Cu2Mn3O8 (C2/m, No. 12) by r2SCAN meta-GGA → Weiss constant θ -113 K
EuGe2I6 (C2/m, No. 12) by r²SCAN+U → Weiss constant θ 5.2 K
Sc2CrInC (P4/mmm, No. 123) by r2SCAN meta-GGA → Weiss constant θ 288 K
MoMnGa (I4mm) by r2SCAN meta-GGA → Weiss constant θ 587 K
Chevrel-phase SrMo6S8 by r2SCAN meta-GGA → Weiss constant θ 29 K
TiVMn (Imma, No. 74) by r2SCAN meta-GGA → Weiss constant θ -391 K, spin-wave bandwidth 1070 meV
EuLu2Po4 (P2/m, No. 10) by r²SCAN+U → Weiss constant θ 3.4 K
NiRhPdSn (I-4m2, No. 119) by r2SCAN meta-GGA → Weiss constant θ 49 K
Y10Ga3As3 (P-62m, No. 189) by r2SCAN meta-GGA → Weiss constant θ 53 K
VIr3In2 (P4/mmm, No. 123) by r2SCAN meta-GGA → Weiss constant θ 436 K
TiTaPt6 (P4/mmm, No. 123) by r2SCAN meta-GGA → Weiss constant θ 79 K, minimum spin-wave velocity 22 km s⁻¹
MgV4Rh5 (P4/mmm, No. 123) by r2SCAN meta-GGA → Weiss constant θ 51 K
Cs2EuCl4 (I4/mmm) by r²SCAN+U → Weiss constant θ -2.4 K
KV5Se8 (Cm, No. 8) by r2SCAN meta-GGA → Weiss constant θ 588 K
MnIrO6 (C2, No. 5) by r2SCAN meta-GGA → Weiss constant θ -440 K
ScTi3Co2 (Pmc2_1, No. 26) by r2SCAN meta-GGA → Weiss constant θ 117 K, spin-wave bandwidth 341 meV, maximum spin-wave velocity 61 km s⁻¹
TiMnGe (P-62m, No. 189) by r2SCAN meta-GGA → Weiss constant θ 643 K
RuRhPt6 (C2/m) by r2SCAN meta-GGA → Weiss constant θ 137 K
Eu5Cd2Sb5O (Cmcm, No. 63) by r²SCAN+U → Weiss constant θ 20 K
Mo4Mn (I4/m, No. 87) by r2SCAN meta-GGA → Weiss constant θ 132 K
Sc2Hf3Fe2 (C2/m) by r2SCAN meta-GGA → Weiss constant θ 56 K, maximum spin-wave velocity 68 km s⁻¹
CrRh6Al (P4/mmm, No. 123) by r2SCAN meta-GGA → Weiss constant θ -127 K
TlVF2 (R-3m, No. 166) by r2SCAN meta-GGA → Weiss constant θ -39 K
EuMgSi (Pnma, No. 62) by r²SCAN+U → Weiss constant θ 3.4 K [experiment: Curie-Weiss temperature = 14.5 K (by magnetic susceptibility, on a polycrystal)]